Compound; Symmetry; Theory; Average volume per atom [Å³ per atom]; experiment
cubic perovskite BaNbO3; Pm-3m; PBEsol; 13.5; volume 13.18 Å³/atom (diffraction)